Calculated properties

Within SCAN, the yttrium aluminum oxide YAl3O6 (R3, no. 146) is found to have a computed direct band gap of 5.692 eV.
the scandium indium aluminum nitride ScIn2Al3N6 (P31m, no. 157) was studied in DFT-HSE06, where its computed direct band gap equals 3.485 eV.
Within DFT (LDA), an isolated sheet of zirconium tin sulfide ZrSnS4 (remark: doubtful: the gap is so narrow that the bands may be crossed or inverted) is found to have a computed direct band gap of 0.690 eV.
Within DFT-HSE06, cubic CsPbBr3 (at 1 GPa) is found to have a computed direct band gap of 2.151 eV.
ordered Cd0.5Zn0.5Se0.5Te0.5 (R3m, no. 160) was studied in DFT-PBEsol, where its computed direct band gap equals 0.519 eV.
the potassium platinum hydride K2PtH4 (I4/mmm, no. 139) (-0.8% uniaxial strain parallel to [100]) was studied in DFT-PBE, where its computed direct band gap equals 2.643 eV.
Within rSCAN, ordered Hf0.5Zr0.25Ti0.25O2 (Pmm2, no. 25) is found to have a computed direct band gap of 2.665 eV.
Within revPBE+D3(BJ), InB3N3P (Pmm2) is found to have a computed direct band gap of 0.266 eV.
InScO3 (P63/mmc) was studied in GW (G0W0@PBE), where its computed direct band gap equals 3.626 eV.
the indium aluminum nitride In5AlN6 (Cm, no. 8) (+2.25% uniaxial strain parallel to [100]) was studied in DFT-PBEsol (remark: doubtful: the gap is so narrow that the bands may be crossed or inverted), where its computed direct band gap equals 0.068 eV.
ordered Ga0.5Al0.5N (P-6m2, no. 187) was studied in DFT-PBEsol, where its computed direct band gap equals 1.869 eV.
As measured, Te (P3121) has a band gap of 0.33 eV. Within DFT-r2SCAN, trigonal Te is found to have a computed direct band gap of 0.528 eV.
Within DFT-PBE, GeSi7 (Pm) is found to have a computed direct band gap of 0.696 eV.
ordered Ta1.5Nb0.5O5 (P4mm, no. 99) was studied in DFT-PBEsol, where its computed direct band gap equals 1.254 eV.
Within PBE0, tetragonal PbTiO3 (P4mm) (-0.5% biaxial strain in the (001) plane) is found to have a computed direct band gap of 4.574 eV.
Within DFT (LDA), In2GaAlO6 (Cm) is found to have a computed direct band gap of 1.907 eV.
Within DFT-PBEsol, ordered In0.5Ga0.5Se (P-6m2, no. 187) is found to have a computed direct band gap of 0.400 eV.
the barium zinc selenide BaZnSe2 (P3m1, no. 156) (at 1.5 GPa) was studied in DFT-PBE, where its computed direct band gap equals 1.088 eV.
Experimentally, unstrained PbO (P4/nmm) has a smallest direct gap of 2.84 eV (300 K, optical absorption). Within DFT-HSE06, α-PbO (P4/nmm, no. 129) (under biaxial strain of -0.5% in the (001) plane) is found to have a computed direct band gap of 3.190 eV.
Zr3TiO8 (Amm2) was studied in DFT-HSE06, where its computed direct band gap equals 4.463 eV.
SnPbSiO6 (P2, no. 3) was studied in HSE06@PBE, where its computed direct band gap equals 3.370 eV.
Within DFT-HSE06, the zinc scandium aluminum oxide Zn2ScAl3O8 (R-3m, no. 166) is found to have a computed direct band gap of 5.454 eV.
Experiment gives GaAlO3 (alloy, R-3c) a band gap of 6.45 eV (film, XPS energy-loss onset). GaAlO3 (Cm) (at 5 GPa) was studied in PBE0@PBE, where its computed direct band gap equals 5.802 eV.
Within DFT-PBE, ordered Sr0.5Ca0.5TiO3 (P4/mmm, no. 123) (at 7.5 GPa) is found to have a computed direct band gap of 2.217 eV.
the indium gallium aluminum nitride InGaAlN3 (P3m1, no. 156) was studied in PBE0, where its computed direct band gap equals 2.673 eV.
In the lab, unstrained AlAs (cubic, F-43m) shows a smallest direct gap of 2.95 eV. the aluminum arsenide AlAs (under biaxial strain of -4.5% in the (110) plane) was studied in DFT (LDA), where its computed direct band gap equals 1.996 eV.
Within AM05, the zirconium tin sulfide ZrSn3S8 (R-3m, no. 166) (-0.8% uniaxial strain parallel to [0001]) is found to have a computed direct band gap of 0.722 eV.
the hafnium zirconium oxide HfZr2O6 (Immm, no. 71) was studied in HSE06@PBE, where its computed direct band gap equals 5.642 eV.
Within GW (G0W0@PBEsol), TiAsCl (P3m1, no. 156) is found to have a computed direct band gap of 1.198 eV.
ordered Hf0.5Ti0.5Sn0.5Si0.5O4 (I-4m2, no. 119) (at 8 GPa) was studied in DFT-HSE06, where its computed direct band gap equals 4.675 eV.
Within HSE06@PBE, BaMgTe2O7 (Ama2, no. 40) is found to have a computed direct band gap of 3.825 eV.
When GaTe0.5Se0.5 (alloy, monoclinic, C2/m) is measured, the band gap is 1.8 eV (nanostructure, photoluminescence). ordered GaTe0.5Se0.5 (P-6m2, no. 187) (-2% uniaxial strain parallel to [1-100]) was studied in HSE06@PBE, where its computed direct band gap equals 0.860 eV.